1. HfSiC2 [P3m1], uniaxial strain ∥ [1-100]: +3%: rSCAN (remark: doubtful) hole effective mass (harmonic mean over directions) 0.945 m₀
2. SnSi3O8 [Immm]: r2SCAN meta-GGA (remark: doubtful: it includes the strain energy of another functional's geometry) excess enthalpy over a mechanical mixture of P42/mnm SnO2 and P42/mnm SiO2 128.1 meV per atom
3. Nb-Ir compound NbIr [Pmma], lattice parameters set to WIr values: DFT (PBEsol) electronic density of states near the Fermi level (within about 0.2 eV) 0.899 states/eV per atom, isotropically averaged Drude plasma energy 6.861 eV, product of resistivity and electron mean free path, averaged over directions 6.475 10⁻¹⁶ Ω m²
4. half-Heusler CoTiSb [F-43m]: DFT-LDA (remark: doubtful) hole effective mass (harmonic mean over directions) 0.781 m₀ [observed: hole mass 0.59 m_e (half-Heusler C1b, single crystal, light holes, ARPES)]
5. Al2GaP2As [I-4m2]: GFN1-xTB (tight binding) Hill-averaged shear modulus G_H 34.76 GPa, Hill-averaged Young's modulus 89.16 GPa, C11 122.2 GPa, C12 30.03 GPa, C13 52.91 GPa, C33 98.95 GPa
6. δ-SnAu, -0.8% biaxial strain parallel to (11-20): DFT (PBEsol) e-ph coupling constant 0.496, electron mean free path (EMFP) at 300 K 10.34 nm
7. β-PbF2: DFT-LDA calculated energy gap 4.2 eV [observed: band gap 5.0 eV (CaF2 type, approximate)]
8. B2 PdCu [Pm-3m]: r2SCAN meta-GGA (remark: doubtful) electronic density of states near the Fermi level (within about 0.2 eV) 0.587 states/eV per atom
9. B2 AgMg, +2.4% biaxial strain parallel to (110), zero out-of-plane strain: r2SCAN meta-GGA electronic density of states near the Fermi level (within about 0.2 eV) 0.276 states/eV per atom, Fermi velocity averaged over the Fermi surface 13.16 10⁵ m/s, isotropically averaged Drude plasma energy 8.489 eV, product of resistivity and electron mean free path, averaged over directions 9.481 10⁻¹⁶ Ω m², average in-plane normal stress (+ tensile, − compressive) 3.544 GPa
10. AlBP2 [P-4m2]: DFT (PBEsol) CBM effective mass 0.44 m₀
11. brucite MgH2O2 [P-3m1], -0.5% uniaxial strain along [11-20]: PET-OMat-S+D3(BJ) (machine-learned potential) cell volume per atom 8 Å^3/atom [observed: unstrained MgH2O2 (P-3m1): volume 8.20 Å³/atom (diffraction)]
12. LuBi2O4Cl [P4/mmm]: PET-OMat-S+D3(BJ) (machine-learned potential) cell volume per atom 16 Å^3/atom [observed: volume 16.18 Å³/atom (diffraction)]
13. InAlNSb [R3m]: r2SCAN meta-GGA (remark: doubtful) Fermi velocity averaged over the Fermi surface 5.281 10⁵ m/s
14. lithium beryllium phosphide LiBeP [P4/nmm]: mBJ calculated smallest direct gap 2.228 eV
15. zinc-blende ZnS [F-43m], +2% uniaxial strain along [110], other dimensions held: r2SCAN meta-GGA CBM effective mass 0.19 m₀ [observed: unstrained ZnS (F-43m): electron mass 0.2 m_e (infrared cyclotron resonance in pulsed fields)]
16. CsBr2F [P4/mmm], +3% biaxial strain parallel to (001): WC E_strain 4.960 meV per atom, average in-plane normal stress (+ tensile, − compressive) 0.661 GPa